Computed values

beta-Sn3N4 (space group P63/m) by PBEsol (remark: doubtful: the gap is so narrow that the bands may be crossed or inverted) -> calculated band-gap energy 0.11 eV; vs expt.: Sn3N4 (Fd-3m): band gap 1.6 eV (powder, soft X-ray absorption and emission spectroscopy)
Sc2In2AlGaN6 (space group Pm), (010) in-plane biaxial strain of +1% by PW91 -> calculated band-gap energy 1.54 eV
monoclinic YSc<sub>4</sub>N<sub>5</sub> (space group C2/m, #12) by PBE (remark: doubtful: the gap is so narrow that the bands may be crossed or inverted) -> calculated band-gap energy 0.05 eV
monoclinic Ni<sub>2</sub>Pt<sub>2</sub>SiGe<sub>3</sub> (space group Pm, #6), +3% biaxial strain parallel to (010) by LDA -> calculated band-gap energy 0.00 eV
cubic aluminium phosphide (AlP) (space group Pa-3, #205) by PBE -> calculated band-gap energy 1.07 eV; vs expt.: AlP (zincblende, F-43m): band gap 2.49 eV (0 K, indirect)
orthorhombic PZT 50/50 (Pb<sub>2</sub>ZrTiO<sub>6</sub>) (space group Pmm2, #25) by PBE0 -> calculated band-gap energy 4.14 eV
monoclinic Sn<sub>2</sub>Ti<sub>2</sub>S<sub>5</sub>Se<sub>3</sub> (space group Pm, #6), uniaxial strain ∥ [100]: -2.4% by r²SCAN+D3(BJ) -> calculated band-gap energy 0.00 eV
tetragonal Al<sub>2</sub>ScYO<sub>6</sub> (space group I-42m, #121) by PBEsol0 -> calculated band-gap energy 5.37 eV
orthorhombic SiGe (space group Pmma, #51), under an applied pressure of 1.5 GPa by GW (G0W0@PBEsol) -> calculated band-gap energy 0.80 eV; vs expt.: Si0.5Ge0.5 (alloy, amorphous): optical gap 1.43 eV (film, hydrogenated a-Si,Ge:H, about 50 at.% Ge, magnetron sputtered, Tauc plot)
tetragonal Zr<sub>3</sub>HfS<sub>8</sub> (space group I-42m, #121) by HSE06@PBE -> calculated band-gap energy 2.05 eV
Si3C5, sheet, +0.8% biaxial strain in its plane by PBEsol -> calculated band-gap energy 0.62 eV
SnGeTe2 (space group R-3m), +2% biaxial strain in the (11-20) plane, other dimensions held by r2SCAN (remark: doubtful: the gap is so narrow that the bands may be crossed or inverted) -> calculated band-gap energy 0.12 eV
SnSi2O6 (space group C222) by PBE -> calculated band-gap energy 3.40 eV
orthorhombic Hf<sub>3</sub>SiO<sub>8</sub> (space group Immm, #71), uniaxial strain ∥ [010]: +1.6% by PBEsol -> calculated band-gap energy 2.78 eV
TiMoN (space group I41md) by LDA -> calculated band-gap energy 0.00 eV
epsilon-iron monosilicide by GW (G0W0@PBE) (remark: doubtful: the step to a band edge, which was taken from another method's bands, may not hold here) -> calculated band-gap energy 0.21 eV; vs expt.: band gap 0.06 eV (B20, approximate value)
cubic BiTl<sub>2</sub>Rb (space group Fm-3m, #225), -0.8% biaxial strain parallel to (001) by PBE -> calculated band-gap energy 0.00 eV
hexagonal GaInBi<sub>2</sub>O<sub>6</sub> (space group P-6m2, #187) by PBEsol -> calculated band-gap energy 1.25 eV
rhombohedral yttrium(III) oxide (Y<sub>2</sub>O<sub>3</sub>) (space group R-3c, #167), -2.4% (11-20) biaxial strain, out-of-plane dimension fixed by PBE -> calculated band-gap energy 4.50 eV; vs expt.: unstrained Y2O3 (cubic, Ia-3): band gap 5.6 eV
tetragonal ZrHfSr<sub>2</sub>O<sub>6</sub> (space group I4/m, #87), -1% biaxial strain parallel to (110) by HSE06 -> calculated band-gap energy 5.39 eV
trigonal CdHgSe<sub>2</sub> (space group P3m1, #156), keeping the HgZnSe<sub>2</sub> lattice by PBE+D3(BJ) -> calculated band-gap energy 0.00 eV
monoclinic SnHfS<sub>2</sub>Se<sub>2</sub> (space group P2/m, #10), +3% (100) biaxial strain, out-of-plane dimension fixed by HSE06 -> calculated band-gap energy 0.00 eV
monoclinic Y<sub>6</sub>ZnSiN<sub>8</sub> (space group Pm, #6) by r2SCAN -> calculated band-gap energy 1.59 eV
trigonal Mo<sub>2</sub>SSe<sub>3</sub> (space group P-3m1, #164), -0.75% biaxial strain parallel to (0001) by HSE06@PBE -> calculated band-gap energy 1.04 eV